Within r2SCAN meta-GGA, FePt₅ in No. 189 is found to have a lattice parameter a of 4.793 Å and a unit-cell parameter c of 4.518 Å. When TiPd (Pm-3m) is measured, the volume is 16.08 Å³/atom (diffraction). Within EAM (force field), B19 TiPd in Pmma is found to have a volume per atom of 16.6 Å³/atom. In₂BP₃ in No. 119 was studied in DFT (PBEsol), where its C33 equals 156.3 GPa, its C44 equals 49.41 GPa, its VRH Poisson's ratio equals 0.297, its empirically estimated Vickers hardness equals 6.161 GPa, its longitudinal wave speed cL in a polycrystal equals 5.532 km s⁻¹ and its vt (polycrystal) equals 2.975 km s⁻¹. Within DFT (PBEsol), La₁₂Pd₂₅PtZn₈ in No. 221 is found to have a near-Fermi-level density of states (DOS, window half-width ≈ 0.4 eV) of 0.382 states/eV per atom. Within r2SCAN meta-GGA, Ni₂CuIn₂ in No. 164 is found to have a lattice parameter a of 4.146 Å, a unit-cell parameter c of 5.310 Å, a calculated density of 8.625 g/cm3, an avg. NN distance rNN of 2.521 Å and an average distance d_avg from Cu to the 6 nearest atoms of 2.507 Å. Within r2SCAN meta-GGA, the (100) face of V₂Sn in No. 139 (film 6.5 angstroms in thickness) is found to have an avg. NN distance rNN of 2.504 Å, a z_max − z_min of the slab's atomic positions of 5.258 Å and a minimum nearest-neighbour distance of 2.401 Å. Titanium substituting for molybdenum in wolframite-type magnesium molybdate in No. 13 (1-in-4 replacement) was studied in MN15, where its computed occupied-unoccupied gap equals 4.319 eV, its net spin magnetisation per cell equals 2 Bohr magnetons and its largest on-site spin moment equals 0.715 Bohr magnetons. Within DFT (PBEsol), Au₈Ag in No. 139 is found to have a bulk modulus B of 169 GPa. Within r2SCAN meta-GGA, the (110) face of WNi₂ in No. 71 (film 10.6 angstroms in thickness) is found to have a near-Fermi-level density of states (DOS, window half-width ≈ 0.2 eV) of 0.684 states/eV per atom. Within rVV10, lead substituting for tungsten (site 2 of 2) in monoclinic tungsten(VI) oxide in No. 14 (1-in-8 replacement) (remark: doubtful: it includes the strain energy of another functional's geometry) is found to have a substitutional energy of 9.49 eV. Pt₃Au₂Cu₄ in No. 12 was studied in DFT (PBEsol), where its volume per atom equals 13.9 Å³/atom. Experiment gives Li2S (Fm-3m) a = 5.708 Å (antifluorite) and a density of 1.63 g/cm³ (fluorite, X-ray). Within DFT (PBEsol), antifluorite lithium sulphide in No. 225 is found to have a lattice parameter a of 5.654 Å, a calculated density of 1.688 g/cm3, an avg. NN distance rNN of 2.448 Å and an average distance d_avg from S to the 8 nearest atoms of 2.448 Å. Manganese substituting for cobalt (site 1 of 2) in MgCo in No. 227 (1-in-12 replacement) was studied in TASK, where its near-Fermi-level density of states (DOS, window half-width ≈ 0.4 eV) equals 0.686 states/eV per atom, its spin polarization P close to the Fermi level equals -51.23 % and its largest on-site spin moment equals 3.214 Bohr magnetons. The (001) face of Sr₅Ca₂ in No. 12 (film 9.1 angstroms in thickness) was studied in HSE06 hybrid DFT, where its near-Fermi-level density of states (DOS, window half-width ≈ 0.2 eV) equals 1.025 states/eV per atom. Within r²SCAN+SOC, the (11-20) surface of Zr4InGeN2 in P-6m2 (8.1 Å film) (remark: doubtful: it includes the strain energy of another functional's geometry) is found to have a surface energy σ of 1.68 J/m². Within DFT (PBEsol), BaAgF₆ in No. 12 is found to have a volume per atom of 14.8 Å³/atom.